Computed values

We ran HSE12s on CdBeSe2 (Cm) (at the lattice parameters of MgBeSe2) and found that its computed band gap Eg is 2.8 eV.
We ran DFT-HSE06 on ZnSiAs2 (R3m) (under biaxial strain of -2% in the (11-20) plane) and found that its computed band gap Eg is 0.0 eV. When unstrained ZnSiAs2 (chalcopyrite, I-42d) is measured, the band gap is 1.74 eV (300 K).
We ran DFT (LDA) on V3S2Se3Te (Cm) and found that its computed band gap Eg is 0.0 eV.
We ran DFT (LDA) on MnCu4In (F-43m) (+2% uniaxial strain along [110]) and found that its computed band gap Eg is 0.0 eV.
When Y4As3Sb (Cmmm) is calculated with DFT-PBEsol, the computed band gap Eg is 0.0 eV.
When Cs2BaPtO4 (I-4m2) is calculated with AM05, the computed band gap Eg is 0.0 eV.
We ran HISS+SOC on BaGa2Si2 (P-3m1) (at the lattice parameters of BaAl2Si2) and found that its computed band gap Eg is 0.0 eV.
When Li2TlAsO4 (I-42m) is calculated with GAM, the computed band gap Eg is 2.9 eV.
We ran DFT-HSE06 on In2AlGaSe4 (C2) (at the lattice parameters of In2AlGaS4) and found that its computed band gap Eg is 0.6 eV.
When WZ InAs (+0.8% [0001] uniaxial strain) is calculated with LAK, the computed band gap Eg is 0.2 eV. Experimentally, InAs (wurtzite, P63mc) has a band gap of 0.48 eV (nanostructure, 10 K, polarized photocurrent spectroscopy).
We ran DFT-r2SCAN on Ag3Pt5 (Amm2) and found that its computed band gap Eg is 0.0 eV.
When Y2O2Te (I4/mmm) (on the lattice of La2O2Te) is calculated with DFT-HSE06, the computed band gap Eg is 1.5 eV.
When Mg2Cd2STe3 (Pmm2) is calculated with DFT-PBEsol, the computed band gap Eg is 1.1 eV.
When K3OI (Pm-3m) is calculated with PBEsol+D4, the computed band gap Eg is 1.1 eV.
We ran r2SCAN+SOC on YAgSeTe (R-3m) and found that its computed band gap Eg is 1.8 eV.
When BaSrCa2O2Se2 (P3m1) is calculated with DFT-HSE06, the computed band gap Eg is 3.6 eV.
We ran DSH+SOC on Cs3KAu2P2 (Pm) and found that its computed band gap Eg is 1.8 eV.
When SrCuGaN (P4/nmm) is calculated with DFT-PBEsol, the computed band gap Eg is 0.0 eV.
We ran DD-PBE0 on InAl2PAs2 (P3m1) (+2% [0001] uniaxial strain) and found that its computed band gap Eg is 1.3 eV.
We ran DFT-PBEsol on Cr2FeAl (Pmmm) (-2.4% biaxial strain in the (001) plane) and found that its computed band gap Eg is 0.0 eV.
When CdZnSe2 (R3m) (under biaxial strain of -2% in the (0001) plane) is calculated with DD-RSH-CAM, the computed band gap Eg is 1.9 eV. Experimentally, unstrained CdZnSe2 (alloy, F-43m) has a band gap of 2.1 eV (experimental value quoted from Adachi's 2009 compilation).
When AlPSeS2 (C2/m) is calculated with HLE16, the computed band gap Eg is 1.1 eV.
When Ba2SrCaS4 (P2/m) is calculated with DFT (LDA), the computed band gap Eg is 1.9 eV.
We ran DFT-HSE06 on Zr6Nb (R-3) and found that its computed band gap Eg is 0.0 eV.
We ran r2SCAN+rVV10 on HfZr3Pt2 (P4mm) and found that its computed band gap Eg is 0.0 eV.
We ran DD-RSH-CAM on calcite-type ZnCO3 and found that its computed band gap Eg is 8.4 eV.
When Mn6N (P-31m) (under biaxial strain of +1.6% in the (0001) plane) is calculated with DFT (LDA), the computed band gap Eg is 0.0 eV.
We ran DFT-HSE06 on ScAuGe (P63mc) (-1% [11-20] uniaxial strain) and found that its computed band gap Eg is 0.0 eV.
We ran HSE12s on Ti2Mo2C3N (Cmmm) and found that its computed band gap Eg is 0.0 eV.
We ran HISS on Cu2GeTe3 (Imm2) (-2.25% uniaxial strain along [001], other dimensions held) and found that its computed band gap Eg is 0.0 eV.
We ran PBE0 on AlB2N3 (Cm) (-3% [100] uniaxial strain) and found that its computed band gap Eg is 4.7 eV.
When NaCdP (P63/mmc) is calculated with r2SCAN50, the computed band gap Eg is 3.3 eV.